Relaxed structures from a DFT study of Cr on Sn's site in SnO2 (P42/mnm); neutral

They can include metastable forms, forms that only their symmetry keeps from distorting, and reference structures, such as a clean host or a free molecule. Many lattices were held, and may come from another functional.

A supercell with the defect (1 Cr, 48 O and 23 Sn atoms, net moment 2 μB), relaxed in r2SCAN:
72
Lattice="9.5296 0 0 0 9.5296 0 0 0 9.6208" pbc="T T T"
Cr 0 0 0
Sn 4.765 0 0
O 1.37 1.37 0
O 6.201 1.469 0
O 3.279 3.279 0
O 8.061 3.328 0
Sn 0 4.765 0
Sn 4.765 4.765 0
O 1.469 6.201 0
O 6.251 6.251 0
O 3.328 8.061 0
O 8.159 8.159 0
O 8.64 0.89 1.506
O 0.891 8.639 1.509
O 3.822 0.91 1.6
Sn 2.352 2.351 1.595
Sn 7.169 2.36 1.59
O 0.91 3.822 1.6
O 5.695 3.834 1.597
O 3.834 5.695 1.597
O 8.619 5.707 1.6
Sn 2.36 7.169 1.59
Sn 7.178 7.178 1.595
O 5.707 8.619 1.6
Sn 0.001 -0.001 3.174
Sn 4.765 -0.001 3.205
O 6.24 1.443 3.198
O 1.452 1.453 3.213
O 3.301 3.301 3.193
O 8.086 3.29 3.198
Sn 0 4.764 3.205
Sn 4.765 4.765 3.198
O 1.444 6.239 3.198
O 6.228 6.228 3.193
O 3.29 8.085 3.198
O 8.077 8.077 3.213
O 3.85 0.933 4.81
O 8.61 0.92 4.81
Sn 2.39 2.39 4.81
Sn 7.154 2.375 4.81
O 0.933 3.85 4.811
O 5.692 3.837 4.81
O 3.837 5.692 4.81
O 8.597 5.68 4.81
Sn 7.139 7.139 4.811
Sn 2.375 7.154 4.811
O 0.919 8.61 4.811
O 5.679 8.596 4.811
Sn 4.764 0 6.416
Sn 9.529 0.001 6.447
O 6.239 1.444 6.422
O 1.453 1.452 6.408
O 3.301 3.301 6.428
O 8.085 3.29 6.422
Sn 0 4.765 6.416
Sn 4.765 4.765 6.423
O 1.443 6.24 6.423
O 6.228 6.228 6.429
O 3.289 8.086 6.423
O 8.077 8.077 6.408
O 3.822 0.91 8.021
Sn 2.351 2.352 8.026
Sn 7.169 2.36 8.031
O 0.91 3.822 8.021
O 5.695 3.834 8.024
O 3.834 5.695 8.024
O 8.619 5.707 8.021
Sn 2.36 7.169 8.031
Sn 7.178 7.178 8.026
O 5.707 8.619 8.021
O 8.639 0.891 8.112
O 0.889 8.64 8.115

A supercell with the defect (1 Cr, 128 O and 63 Sn atoms, net moment 2 μB), relaxed in r2SCAN:
192
Lattice="-9.5296 -9.5296 0 9.5296 -9.5296 0 0 -9.5296 12.8278" pbc="T T T"
O -1.47 -15.729 0
Sn -0.005 -14.289 0
O -3.305 -12.835 0
O 1.457 -12.837 0
O -6.199 -11 0
O -1.457 -10.986 0
O 3.307 -10.986 0
Sn -4.759 -9.534 0
Sn 0 -9.53 0
Sn 4.759 -9.525 0
O -8.158 -8.158 0
O -3.307 -8.073 0
O 1.457 -8.073 0
O 6.2 -8.06 0
O -6.247 -6.247 0
O -1.457 -6.222 0
O 3.305 -6.224 0
Sn -4.765 -4.765 0
Sn 0.005 -4.771 0
Sn 4.765 -4.765 0
O -3.283 -3.283 0
O 1.47 -3.33 0
O -1.372 -1.372 0
Cr 0 0 0
O -0.892 -18.167 1.498
O -8.637 -10.422 1.497
Sn -2.364 -16.696 1.588
Sn 2.354 -16.706 1.592
O -3.834 -15.226 1.603
O 0.916 -15.231 1.595
O -5.696 -13.363 1.603
O -0.919 -13.363 1.607
O 3.841 -13.37 1.596
Sn -7.166 -11.893 1.588
Sn -2.381 -11.911 1.605
Sn 2.381 -11.91 1.604
Sn 7.176 -11.883 1.592
O 0.924 -10.454 1.607
O -3.834 -10.449 1.607
O 5.701 -10.446 1.595
O -5.701 -8.613 1.595
O -0.924 -8.605 1.607
O 3.834 -8.61 1.607
Sn -2.381 -7.149 1.604
Sn 2.382 -7.148 1.605
O -3.84 -5.689 1.596
O 0.919 -5.696 1.607
O -0.916 -3.828 1.595
Sn 0 -19.059 3.151
O -3.288 -17.618 3.194
O 1.452 -17.608 3.203
O -1.442 -15.771 3.194
O 3.302 -15.757 3.191
Sn -4.765 -14.294 3.198
Sn 0.002 -14.298 3.205
Sn 4.765 -14.294 3.204
O -8.088 -12.818 3.194
O -3.306 -12.836 3.208
O 1.461 -12.84 3.207
O 6.228 -12.832 3.191
O -6.241 -10.971 3.194
O -1.456 -10.985 3.211
O 3.31 -10.99 3.207
O 8.078 -10.981 3.203
Sn -4.768 -9.528 3.205
Sn 0 -9.529 3.217
Sn 4.768 -9.532 3.205
O -3.31 -8.069 3.207
O 1.457 -8.074 3.211
O -1.461 -6.219 3.207
O 3.306 -6.223 3.208
Sn -0.002 -4.761 3.205
O 0.922 -19.981 4.781
O -0.922 -18.138 4.781
O 3.841 -18.131 4.809
Sn -2.378 -16.681 4.802
Sn 2.386 -16.673 4.804
O -3.837 -15.222 4.804
O 0.927 -15.219 4.809
O 5.689 -15.219 4.81
O -5.692 -13.367 4.804
O -0.926 -13.373 4.808
O 3.84 -13.37 4.81
O 8.602 -13.37 4.809
Sn -7.151 -11.908 4.802
Sn -2.381 -11.911 4.813
Sn 2.382 -11.911 4.814
Sn 7.144 -11.916 4.804
O -3.844 -10.456 4.808
O 0.924 -10.454 4.823
O 5.689 -10.457 4.809
O -0.924 -8.605 4.823
O 3.844 -8.603 4.808
Sn -2.382 -7.148 4.814
Sn 2.382 -7.148 4.813
O 0.927 -5.686 4.808
O -1.459 -20.518 6.406
Sn 0 -19.06 6.39
O -3.305 -17.604 6.409
O 1.459 -17.601 6.407
O -6.221 -15.75 6.415
O -1.456 -15.754 6.409
O 3.308 -15.751 6.413
Sn -4.764 -14.294 6.409
Sn 0 -14.294 6.414
Sn 4.765 -14.294 6.419
O -8.074 -12.835 6.409
O -3.308 -12.838 6.415
O 1.456 -12.835 6.419
O 6.221 -12.838 6.413
O -6.224 -10.985 6.409
O -1.459 -10.988 6.421
O 3.305 -10.985 6.419
Sn -4.765 -9.53 6.414
Sn 0 -9.529 6.438
Sn 4.765 -9.53 6.414
O -3.305 -8.074 6.419
O 1.459 -8.071 6.421
O -1.456 -6.224 6.419
Sn 0 -4.765 6.414
O -0.927 -22.903 8.019
Sn -2.382 -21.441 8.015
Sn 2.382 -21.441 8.014
O -3.844 -19.986 8.019
O 0.924 -19.984 8.005
O -5.689 -18.131 8.019
O -0.924 -18.135 8.005
O 3.844 -18.132 8.019
Sn -7.143 -16.673 8.024
Sn -2.382 -16.677 8.014
Sn 2.381 -16.678 8.015
Sn 7.151 -16.681 8.026
O -8.602 -15.219 8.019
O -3.84 -15.219 8.018
O 0.926 -15.215 8.019
O 5.692 -15.222 8.024
O -5.689 -13.37 8.018
O -0.927 -13.37 8.019
O 3.837 -13.367 8.024
Sn -2.386 -11.915 8.024
Sn 2.378 -11.907 8.026
O -3.841 -10.457 8.019
O 0.922 -10.451 8.047
O -0.922 -8.608 8.047
Sn 0.002 -23.827 9.623
O -3.306 -22.365 9.62
O 1.461 -22.37 9.62
O -1.456 -20.515 9.617
O 3.311 -20.519 9.621
Sn -4.768 -19.057 9.623
Sn 0 -19.059 9.611
Sn 4.768 -19.061 9.623
O -8.078 -17.607 9.625
O -3.31 -17.599 9.62
O 1.456 -17.603 9.617
O 6.241 -17.618 9.634
O -6.228 -15.757 9.637
O 3.306 -15.753 9.62
O 8.088 -15.77 9.634
O -1.46 -15.748 9.62
Sn -4.765 -14.294 9.624
Sn -0.002 -14.291 9.623
Sn 4.765 -14.294 9.63
O -3.302 -12.831 9.637
O 1.442 -12.818 9.634
O -1.452 -10.981 9.625
O 3.288 -10.971 9.634
Sn 0 -9.529 9.677
O 0.916 -24.761 11.233
O -0.919 -22.892 11.221
O 3.84 -22.899 11.232
Sn -2.382 -21.441 11.223
Sn 2.381 -21.44 11.224
O -3.833 -19.978 11.22
O 0.924 -19.984 11.22
O 5.701 -19.975 11.233
O -5.701 -18.142 11.233
O -0.924 -18.135 11.22
O 3.834 -18.14 11.221
Sn -7.176 -16.705 11.236
Sn -2.381 -16.678 11.224
Sn 2.381 -16.678 11.222
Sn 7.166 -16.695 11.24
O -3.84 -15.219 11.232
O 0.919 -15.226 11.22
O 5.696 -15.226 11.224
O -0.916 -13.358 11.233
O 3.834 -13.363 11.224
Sn -2.354 -11.883 11.236
Sn 2.364 -11.893 11.24
O 8.637 -18.166 11.33
O 0.893 -10.422 11.33

A supercell with the defect (1 Cr, 48 O and 23 Sn atoms, net moment 2 μB), relaxed in HSE06:
72
Lattice="9.5124 0 0 0 9.5124 0 0 0 9.5805" pbc="T T T"
Cr 0 0 0
Sn 4.756 0 0
O 1.363 1.363 0
O 6.192 1.467 0
O 3.268 3.268 0
O 8.046 3.321 0
Sn 0 4.756 0
Sn 4.756 4.756 0
O 1.467 6.192 0
O 6.244 6.244 0
O 3.321 8.046 0
O 8.15 8.15 0
O 8.626 0.886 1.498
O 0.887 8.625 1.5
O 3.816 0.908 1.593
Sn 2.345 2.345 1.588
Sn 7.157 2.356 1.583
O 0.908 3.816 1.593
O 5.684 3.829 1.589
O 3.829 5.684 1.589
O 8.604 5.696 1.593
Sn 2.356 7.157 1.583
Sn 7.167 7.167 1.588
O 5.696 8.605 1.593
Sn 0.001 0 3.16
Sn 4.756 0 3.191
O 6.23 1.442 3.184
O 1.45 1.45 3.199
O 3.294 3.294 3.179
O 8.07 3.283 3.184
Sn 0 4.756 3.191
Sn 4.756 4.756 3.184
O 1.443 6.229 3.184
O 6.219 6.219 3.179
O 3.283 8.07 3.185
O 8.062 8.063 3.199
O 3.843 0.93 4.79
O 8.595 0.917 4.79
Sn 2.386 2.386 4.79
Sn 7.142 2.371 4.79
O 0.93 3.843 4.79
O 5.681 3.831 4.79
O 3.831 5.681 4.79
O 8.583 5.669 4.79
Sn 2.371 7.142 4.79
Sn 7.126 7.126 4.79
O 0.917 8.595 4.79
O 5.669 8.583 4.79
Sn 0 0.001 6.42
Sn 4.756 0 6.39
O 1.45 1.45 6.381
O 6.229 1.443 6.396
O 3.294 3.294 6.401
O 8.07 3.283 6.396
Sn 0 4.756 6.39
Sn 4.756 4.756 6.396
O 1.442 6.23 6.396
O 6.219 6.219 6.401
O 3.283 8.07 6.396
O 8.063 8.062 6.381
O 3.816 0.908 7.987
Sn 2.345 2.345 7.992
Sn 7.157 2.356 7.997
O 0.908 3.816 7.987
O 5.684 3.829 7.991
O 3.829 5.684 7.991
O 8.605 5.696 7.987
Sn 2.356 7.157 7.998
Sn 7.167 7.167 7.992
O 5.696 8.604 7.987
O 8.625 0.887 8.08
O 0.886 8.626 8.083

A supercell with the defect (1 Cr, 48 O and 23 Sn atoms, net moment 2 μB), relaxed in PBEsol:
72
Lattice="9.5435 0 0 0 9.5435 0 0 0 9.6478" pbc="T T T"
Cr 0 0 0
Sn 4.772 0 0
O 1.367 1.367 0
O 6.209 1.476 0
O 3.28 3.28 0
O 8.068 3.334 0
Sn 0 4.772 0
Sn 4.772 4.772 0
O 1.476 6.209 0
O 6.264 6.264 0
O 3.334 8.068 0
O 8.177 8.177 0
O 8.659 0.885 1.496
O 0.886 8.657 1.498
O 3.828 0.908 1.604
Sn 2.352 2.352 1.597
Sn 7.182 2.361 1.593
O 0.908 3.828 1.604
O 5.703 3.841 1.601
O 3.841 5.703 1.601
O 8.635 5.715 1.604
Sn 2.362 7.182 1.594
Sn 7.192 7.192 1.597
O 5.716 8.636 1.604
Sn 0.001 -0.001 3.181
Sn 4.772 0 3.213
O 6.254 1.445 3.206
O 1.456 1.456 3.222
O 3.303 3.303 3.199
O 8.099 3.29 3.206
Sn 0 4.771 3.213
Sn 4.772 4.772 3.206
O 6.24 6.24 3.199
O 1.445 6.253 3.207
O 3.29 8.098 3.207
O 8.087 8.088 3.222
O 3.86 0.935 4.824
O 8.625 0.919 4.824
Sn 2.396 2.396 4.824
Sn 7.166 2.378 4.824
O 5.699 3.844 4.824
O 0.935 3.86 4.824
O 3.844 5.699 4.824
O 8.609 5.684 4.824
Sn 7.148 7.148 4.824
Sn 2.378 7.166 4.824
O 0.919 8.625 4.824
O 5.684 8.609 4.824
Sn 4.772 0 6.435
O 6.253 1.445 6.441
O 1.456 1.456 6.426
O 3.303 3.303 6.449
O 8.098 3.29 6.441
Sn 0 4.772 6.435
Sn 4.772 4.772 6.442
O 6.24 6.24 6.449
O 1.445 6.254 6.442
O 3.29 8.099 6.442
O 8.088 8.087 6.426
Sn -0.001 0.001 6.467
O 3.828 0.908 8.044
O 0.908 3.828 8.044
O 5.703 3.841 8.047
O 3.841 5.703 8.047
O 8.636 5.716 8.044
O 5.715 8.635 8.044
O 8.658 0.886 8.149
Sn 2.352 2.352 8.05
Sn 7.182 2.362 8.054
Sn 2.362 7.182 8.054
Sn 7.192 7.192 8.05
O 0.885 8.659 8.152
